| Compound | Symmetry | System | Functional | net magnetic moment μ [μ_B/atom] | observed |
|---|---|---|---|---|---|
| Hf2TaNbMn4 | P4/mmm, No. 123 | 1 + 1 superlattice | PBEsol | 0.10 | - |
| USbSe | P4/nmm, No. 129 | - | LDA | 0.84 | saturation moment per atom = 0.56 μB (5 K, spontaneous moment from easy-axis magnetisation) |